DFT results

Q: What does r2SCAN meta-GGA give for MnVO4 [Cmcm]?
A: The site magnetic moment (max.) is 3.25 Bohr magnetons, the magnetization is 0.00 T and the energy gain of the FM state over the most stable alternative spin configuration is -65 meV per magnetic atom.

Task: estimate the r2SCAN+U+rVV10 result for NiV2O6 [P-1] (remark: the magnetic order is undecided).
Answer: site magnetic moment (max.) 1.66 Bohr magnetons, magnetization 0.24 T and energy gain of the FM state over the most stable alternative spin configuration -1 meV per magnetic atom

Task: estimate the r2SCAN meta-GGA result for Ba6Pt2Zn [No. 162].
Answer: site magnetic moment (max.) 0.08 Bohr magnetons, magnetization 0.00 T, absolute spin polarisation at the Fermi level 3 % and energy gain of the FM state over the most stable alternative spin configuration 8 meV per magnetic atom

Task: estimate the r2SCAN meta-GGA result for Ru3IrO8 [No. 71].
Answer: site magnetic moment (max.) 0.66 Bohr magnetons, magnetization 0.05 T, absolute spin polarisation at the Fermi level 6 % and energy gain of the FM state over the most stable alternative spin configuration -11 meV per magnetic atom

Task: estimate the r2SCAN meta-GGA result for URuSb2 [P4/nmm].
Answer: site magnetic moment (max.) 2.30 Bohr magnetons, magnetization 0.00 T, absolute spin polarisation at the Fermi level 0.00 % and energy gain of the FM state over the most stable alternative spin configuration -51 meV per magnetic atom

Q: What does DFT-LDA give for Ni5Rh4 [No. 139] (remark: the magnetic order is undecided)?
A: The site magnetic moment (max.) is 0.46 Bohr magnetons, the magnetization is 0.33 T, the absolute spin polarisation at the Fermi level is 7 % and the energy gain of the FM state over the most stable alternative spin configuration is 2 meV per magnetic atom.

Task: estimate the r2SCAN meta-GGA result for Zr6Fe16Si7 [No. 139].
Answer: site magnetic moment (max.) 2.49 Bohr magnetons, magnetization 0.00 T, absolute spin polarisation at the Fermi level 0.00 % and energy gain of the FM state over the most stable alternative spin configuration -22 meV per magnetic atom

Q: What does r2SCAN+rVV10 give for manganese aluminate spinel?
A: The site magnetic moment (max.) is 3.93 Bohr magnetons, the magnetization is 0.00 T and the energy gain of the FM state over the most stable alternative spin configuration is -42 meV per magnetic atom.
In experiments on it, the ordered moment is 3.91 μB (cubic, for Mn, 4.2 K).

Q: What does r2SCAN meta-GGA give for Ba4SnSb [No. 107] (remark: the magnetic order is undecided)?
A: The site magnetic moment (max.) is 0.09 Bohr magnetons, the magnetization is 0.03 T and the absolute spin polarisation at the Fermi level is 8 %.

Q: What does r2SCAN+U give for NaNdFeWO6 [No. 4] (remark: 4f moments left out)?
A: The site magnetic moment (max.) is 3.42 Bohr magnetons, the magnetization is 0.00 T and the energy gain of the FM state over the most stable alternative spin configuration is -5 meV per magnetic atom.

Task: estimate the r2SCAN meta-GGA result for Co3PtO6 [No. 10].
Answer: site magnetic moment (max.) 2.52 Bohr magnetons, magnetization 0.12 T and energy gain of the FM state over the most stable alternative spin configuration -25 meV per magnetic atom

Q: What does r2SCAN meta-GGA give for BaLa2O2 [I4/mmm]?
A: The site magnetic moment (max.) is 0.24 Bohr magnetons, the magnetization is 0.00 T, the absolute spin polarisation at the Fermi level is 0.00 % and the energy gain of the FM state over the most stable alternative spin configuration is -7 meV per magnetic atom.

Task: estimate the r2SCAN meta-GGA result for Co3Pt7 [No. 12].
Answer: site magnetic moment (max.) 2.27 Bohr magnetons, magnetization 0.72 T, absolute spin polarisation at the Fermi level 25 % and energy gain of the FM state over the most stable alternative spin configuration 30 meV per magnetic atom

Q: What does r2SCAN+U give for Ni2V4O9 [No. 1]?
A: The site magnetic moment (max.) is 1.66 Bohr magnetons, the magnetization is 0.16 T and the energy gain of the FM state over the most stable alternative spin configuration is -20 meV per magnetic atom.

Task: estimate the r2SCAN meta-GGA result for Mn3Fe13 [No. 38].
Answer: site magnetic moment (max.) 3.53 Bohr magnetons, magnetization 2.21 T, absolute spin polarisation at the Fermi level 47 % and energy gain of the FM state over the most stable alternative spin configuration -9 meV per magnetic atom

Q: What does r2SCAN+rVV10 give for K4RuO4 [No. 87] (remark: the magnetic order is undecided)?
A: The site magnetic moment (max.) is 0.99 Bohr magnetons, the magnetization is 0.15 T and the energy gain of the FM state over the most stable alternative spin configuration is 1 meV per magnetic atom.

Q: What does r2SCAN meta-GGA give for VSCl [C2/m]?
A: The site magnetic moment (max.) is 1.72 Bohr magnetons, the magnetization is 0.37 T and the energy gain of the FM state over the most stable alternative spin configuration is 1 meV per magnetic atom.

Q: What does r2SCAN meta-GGA give for NbMn2Ni9 [No. 123] (remark: the magnetic order is undecided)?
A: The site magnetic moment (max.) is 3.67 Bohr magnetons, the magnetization is 0.95 T, the absolute spin polarisation at the Fermi level is 16 % and the energy gain of the FM state over the most stable alternative spin configuration is 0.0 meV per magnetic atom.

Q: What does HSE06 hybrid DFT give for Ag4O3 [No. 141]?
A: The site magnetic moment (max.) is 0.43 Bohr magnetons, the magnetization is 0.00 T and the energy gain of the FM state over the most stable alternative spin configuration is -43 meV per magnetic atom.

Task: estimate the r2SCAN meta-GGA result for Ti3Si [No. 86].
Answer: site magnetic moment (max.) 0.60 Bohr magnetons, magnetization 0.00 T, absolute spin polarisation at the Fermi level 0.00 % and energy gain of the FM state over the most stable alternative spin configuration -19 meV per magnetic atom

Q: What does r2SCAN meta-GGA give for ScIrO4 [No. 14]?
A: The site magnetic moment (max.) is 0.68 Bohr magnetons, the magnetization is 0.00 T and the energy gain of the FM state over the most stable alternative spin configuration is -47 meV per magnetic atom.

Q: What does r2SCAN meta-GGA give for Ni7As [Fm-3m]?
A: The site magnetic moment (max.) is 0.82 Bohr magnetons, the magnetization is 0.52 T, the absolute spin polarisation at the Fermi level is 49 % and the energy gain of the FM state over the most stable alternative spin configuration is 28 meV per magnetic atom.

Q: What does r2SCAN meta-GGA give for CaFe4Al8 [I4/mmm]?
A: The site magnetic moment (max.) is 2.13 Bohr magnetons, the magnetization is 0.48 T, the absolute spin polarisation at the Fermi level is 35 % and the energy gain of the FM state over the most stable alternative spin configuration is 26 meV per magnetic atom.
In the lab, it shows an ordered moment of 0.714 μB (for Fe, 4 K, neutron powder diffraction).

Q: What does r2SCAN meta-GGA give for MnTi2O4 [No. 227]?
A: The site magnetic moment (max.) is 3.87 Bohr magnetons, the magnetization is 0.45 T and the energy gain of the FM state over the most stable alternative spin configuration is 13 meV per magnetic atom.

Q: What does r2SCAN meta-GGA give for ErFe2Co2B [No. 35] (remark: 4f moments left out)?
A: The site magnetic moment (max.) is 2.47 Bohr magnetons, the magnetization is 0.00 T, the absolute spin polarisation at the Fermi level is 0.00 % and the energy gain of the FM state over the most stable alternative spin configuration is -19 meV per magnetic atom.

Q: What does r2SCAN meta-GGA give for A-site-ordered spinel CuInCr4S8?
A: The site magnetic moment (max.) is 2.70 Bohr magnetons, the magnetization is 0.00 T and the energy gain of the FM state over the most stable alternative spin configuration is -3 meV per magnetic atom.
Experiment gives it an ordered moment of 2.54 μB (A-site ordered spinel (breathing pyrochlore), for Cr, 2 K, powder neutron diffraction).

Q: What does r2SCAN meta-GGA give for CaGd2Te4 [No. 12]?
A: The site magnetic moment (max.) is 7.03 Bohr magnetons, the magnetization is 0.00 T and the energy gain of the FM state over the most stable alternative spin configuration is -1 meV per magnetic atom.

Task: estimate the r2SCAN+rVV10 result for Ba3Ga4 [No. 71] (remark: the magnetic order is undecided).
Answer: site magnetic moment (max.) 0.02 Bohr magnetons, magnetization 0.02 T and absolute spin polarisation at the Fermi level 9 %

Q: What does HSE06 hybrid DFT give for Ba2NiWO6 [Fm-3m]?
A: The site magnetic moment (max.) is 1.75 Bohr magnetons, the magnetization is 0.00 T and the energy gain of the FM state over the most stable alternative spin configuration is -10 meV per magnetic atom.
In experiments on it, the ordered moment is 2.3 μB (perovskite, for Ni, neutron diffraction).

Task: estimate the r2SCAN meta-GGA result for BaAg(SO4)2 [C2/m].
Answer: site magnetic moment (max.) 0.45 Bohr magnetons, magnetization 0.00 T and energy gain of the FM state over the most stable alternative spin configuration -33 meV per magnetic atom

Q: What does r2SCAN meta-GGA give for Cs3OsO4 [No. 62] (remark: the magnetic order is undecided)?
A: The site magnetic moment (max.) is 0.33 Bohr magnetons, the magnetization is 0.00 T and the energy gain of the FM state over the most stable alternative spin configuration is 0.0 meV per magnetic atom.

Q: What does r2SCAN meta-GGA give for EuTm2O4 [No. 62] (remark: 4f moments left out; the magnetic order is undecided)?
A: The site magnetic moment (max.) is 6.73 Bohr magnetons, the magnetization is 0.00 T and the energy gain of the FM state over the most stable alternative spin configuration is 0.0 meV per magnetic atom.